DFT results

Calculations on O3-FeLiO₂ with r2SCAN+U yield a bulk modulus B of 131 GPa. When FeLiO2 (disordered rock salt, Fm-3m) is measured, the bulk modulus is 152.8 GPa (300 K, synchrotron powder XRD).
With r2SCAN+rVV10, we obtain for monoclinic AuO₄V (space group P2₁/m, no. 11) a bulk modulus B of 47 GPa.
Calculations on rhombohedral Br₂C₁₆Ca₃ (space group R3̄m, no. 166) with r2SCAN+rVV10 yield a bulk modulus B of 117 GPa.
Calculations on trigonal HfNSc₃ (space group P3m1, no. 156) with r2SCAN meta-GGA yield a bulk modulus B of 87 GPa.
Calculations on tetragonal FNNb (space group P4/mmm, no. 123) with r2SCAN+rVV10 yield a bulk modulus B of 241 GPa.
Calculations on delta-MoN (space group P6₃mc, no. 186) with DFT (PBEsol) yield a bulk modulus B of 367 GPa. Measurements on it find a bulk modulus of 345 GPa (powder, synchrotron X-ray diffraction in a diamond anvil cell).
Calculations on tetragonal PtSi₁₁Y₁₆ (space group P4̄, no. 81) with r2SCAN meta-GGA yield a bulk modulus B of 73 GPa.
Calculations on tetragonal SiW₈Zn (space group P4/nmm, no. 129) with r2SCAN meta-GGA yield a bulk modulus B of 282 GPa.
With r2SCAN meta-GGA, we obtain for monoclinic O₄SSr (space group P2₁/c, no. 14) a bulk modulus B of 67 GPa. Measurements on O4SSr (Pnma) find a bulk modulus of 82 GPa.
Calculations on orthorhombic O₅Ta₂ (space group Pnma, no. 62) with r2SCAN meta-GGA yield a bulk modulus B of 146 GPa.
Calculations on Li2ZnGaAlS5 (space group P21) with r2SCAN+rVV10 yield a bulk modulus B of 56 GPa.
Calculations on monoclinic Cl₄SnYb (space group P2/m, no. 10) with r2SCAN meta-GGA yield a bulk modulus B of 11 GPa.
With r2SCAN meta-GGA, we obtain for orthorhombic Hf₅Zn₆Zr (space group Cmmm, no. 65) a bulk modulus B of 124 GPa.
With r2SCAN meta-GGA, we obtain for orthorhombic C₃Nb₄ (space group Cmmm, no. 65) a bulk modulus B of 259 GPa.
With r2SCAN meta-GGA, we obtain for Rb4Nb4SbO6(B2O5)3(BO3) (space group P1) a bulk modulus B of 37 GPa.
With r2SCAN meta-GGA, we obtain for hexagonal GaN₆Re₃ (space group P6₃22, no. 182) a bulk modulus B of 213 GPa.